{"compound": "hexagonal WPt3", "space_group": "No. 194", "method": "HISS", "theoretical energy gap [eV]": 0.00}
{"compound": "trigonal TiVTaS6", "space_group": "No. 156", "system": "in the unit cell of TiSnTaS6", "method": "LDA", "theoretical energy gap [eV]": 0.00}
{"compound": "AgTeO", "space_group": "P1", "system": "-2% biaxial strain in the (001) plane", "method": "HSE12", "theoretical energy gap [eV]": 1.29}
{"compound": "orthorhombic TaCo", "space_group": "No. 63", "method": "LDA", "theoretical energy gap [eV]": 0.00}
{"compound": "cubic Laves phase TaCr2", "method": "HSE06", "theoretical energy gap [eV]": 0.00}
{"compound": "Ge-III", "system": "+3.38% shear, axes [110] and [001]", "method": "AK13", "theoretical energy gap [eV]": 0.85}
{"compound": "monoclinic Ba2BiTaO6", "space_group": "No. 12", "system": "+2% uniaxial deformation along [001], cell otherwise fixed", "expt.": "Ba2BiTaO6 (R-3): band gap 3.2 eV (film, 40 nm, optical absorption)", "method": "GLLB-SC", "theoretical energy gap [eV]": 4.30}
{"compound": "α-VIr", "space_group": "No. 65", "system": "-1% uniaxial deformation along [100]", "method": "HSE06", "theoretical energy gap [eV]": 0.00}
{"compound": "tetragonal Pt2As", "space_group": "No. 139", "method": "HSE06", "theoretical energy gap [eV]": 0.00}
{"compound": "orthorhombic Ga3Al2P3As2", "space_group": "No. 44", "method": "HSE06", "theoretical energy gap [eV]": 2.02}
{"compound": "orthorhombic ordered In0.75Ga0.25Se", "space_group": "No. 63", "system": "in the unit cell of In3GaTe4", "method": "HISS", "theoretical energy gap [eV]": 1.63}
{"compound": "cubic Co3InN", "space_group": "No. 221", "system": "in the unit cell of Co3PdN", "method": "vdW-DF-cx", "theoretical energy gap [eV]": 0.00}